Calculated properties

Within SevenNet-l3i5 (machine-learned potential), CsVBr3 (P63/mmc, hexagonal) (biaxial ε∥ = +4.5%, (10-10) plane) (remark: not the ground state) is found to have a volume of 36.4 Å³/atom. As measured, unstrained CsVBr3 (P63/mmc) has a volume of 31.36 Å³/atom (diffraction). WTi3Si4 (Pmm2, orthorhombic) (biaxial ε∥ = +0.5%, (001) plane) was studied in DFT-PBE, where its volume equals 15.0 Å³/atom. Within DFT (LDA), KMgYN2 (P-4m2) (at 3 GPa) is found to have a volume of 19.3 Å³/atom. Ti2GeO6 (C222) was studied in rigid-ion Morse (force field), where its volume equals 18.5 Å³/atom. Within DFT (LDA), AlB2N3 (C2/m, monoclinic) is found to have a volume of 10.0 Å³/atom. Within DFT (r2SCAN), delta-AuSn (P63/mmc) is found to have a volume of 23.0 Å³/atom. In experiments on it, the volume is 22.35 Å³/atom (diffraction). Ti3NbCo12 (Cmmm, orthorhombic) (biaxial ε∥ = -2.25%, (010) plane) was studied in DFT-PBEsol, where its volume equals 10.7 Å³/atom. Within DFT-PBEsol, In4GaAs3Sb2 (Cm) (+0.8% biaxial strain in the (010) plane) is found to have a volume of 29.7 Å³/atom. Within PBE+D3(BJ), CaBiS2F (P4/nmm) is found to have a volume of 21.1 Å³/atom. GeSiO4 (C2/m, monoclinic) (P = 1.5 GPa) was studied in rigid-ion Morse (force field), where its volume equals 8.8 Å³/atom. AlMoGeN (P-6m2, hexagonal) (P = 1.5 GPa) was studied in DFT (LDA), where its volume equals 13.2 Å³/atom. 2H-carborundum (P63mc, hexagonal) was studied in DFT-PBE, where its volume equals 10.5 Å³/atom. In the lab, it shows a volume of 10.34 Å³/atom (diffraction). Within DFT-PBEsol, PbSi3Ge4 (P3m1) is found to have a volume of 23.4 Å³/atom. ScBN2 (Pna21) was studied in DFT-PBEsol, where its volume equals 9.0 Å³/atom. Ga4As3Sb (R3m, rhombohedral) (biaxial ε∥ = -0.8%, (0001) plane) was studied in PET-OMAD-S (machine-learned potential), where its volume equals 23.8 Å³/atom. In6PAs5 (Pm) was studied in GFN1-xTB (tight binding), where its volume equals 27.8 Å³/atom. Within DFT-PBE, L10 NiFe (P4/mmm, tetragonal) is found to have a volume of 11.3 Å³/atom. In the lab, NiFe (P4/mmm) shows a volume of 11.49 Å³/atom (diffraction). Within PET-OMat-S (machine-learned potential), CuNiSe2 (P3m1) (+1% biaxial strain in the (0001) plane) is found to have a volume of 19.1 Å³/atom. Within rev-vdW-DF2, CuSn3O4 (P4mm) (+1.5% biaxial strain in the (100) plane) is found to have a volume of 17.1 Å³/atom. MoSi4C5 (P3m1, trigonal) (uniaxial strain ∥ [11-20]: +1.6%) was studied in PET-OMAD-S (machine-learned potential), where its volume equals 10.9 Å³/atom. Within SevenNet-0+D3(BJ) (machine-learned potential), InGaSeTe (P-6m2, hexagonal) (uniaxial strain ∥ [11-20]: +3.6%) is found to have a volume of 29.9 Å³/atom. Within DFT (r2SCAN), CaIn2Si2 (P4mm, tetragonal) (biaxial ε∥ = +2%, (001) plane) is found to have a volume of 28.6 Å³/atom. Within DFT-PBE, 4H-zinc monosulfide (biaxial ε∥ = -1.6%, (0001) plane) is found to have a volume of 19.8 Å³/atom. Measurements on unstrained ZnS (4-layer polytype, P63mc) find a volume of 19.81 Å³/atom (diffraction). alpha-plumbous oxide (P4/nmm, tetragonal) (biaxial ε∥ = -0.5%, (001) plane) was studied in DFT (LDA), where its volume equals 18.7 Å³/atom. Experimentally, unstrained PbO (P4/nmm) has a volume of 19.68 Å³/atom (77 K, diffraction).